DFT results

formula  space group  method  remark  result  observed
rock-salt ZnTe  Fm-3m  PBE  without LO-TO splitting  highest Γ-point phonon frequency 62 cm-1  ZnTe (zinc blende, F-43m): highest zone-centre phonon = 177 cm⁻¹ (single crystal, 300 K, off-resonance Raman)
SnCa6GeO2  No. 139  PET-OMat-S (machine-learned potential)  -  mean atomic volume 22.1 Å³/atom  -
CoMo2  No. 225  PBE  not the ground state; doubtful  net magnetization 0.10 μB/atom  -
Ca2Ti2MnO8  C2/m  r²SCANh  -  calculated energy band gap 3.74 eV  -